When In2Al3N4As (space group #160) is calculated with PET-OMAD-S (machine-learned potential), the atomic volume is 14.3 Å³/atom.
When NbSi (space group Cmcm) is calculated with LDA, the atomic volume is 14.8 Å³/atom.
When YIn2SbTe6 (space group #6) is calculated with r2SCAN+rVV10, the atomic volume is 33.2 Å³/atom.
When FrCs3At4 (space group #229) is calculated with r2SCAN+D3(BJ)-ATM, the atomic volume is 51.9 Å³/atom.
We ran r²SCAN on wulfenite (lead(II) molybdate) (space group #88) (P = 9 GPa) and found that its atomic volume is 13.6 Å³/atom. As measured, PbMoO4 (I41/a) at ambient pressure has a volume of 14.90 Å³/atom (diffraction).
We ran TPSS on Mg3CdS4 (space group Cmmm) and found that its atomic volume is 18.5 Å³/atom.
When gallium(III) arsenide (space group #136) (biaxial ε_∥ = +3.6%, (001) plane) is calculated with HSE06, the atomic volume is 25.6 Å³/atom. Experiment gives unstrained GaAs (F-43m) a volume of 22.59 Å³/atom (diffraction).
We ran GGA-PBEsol on Cs2Pd3Se4 (space group #69) and found that its atomic volume is 28.3 Å³/atom.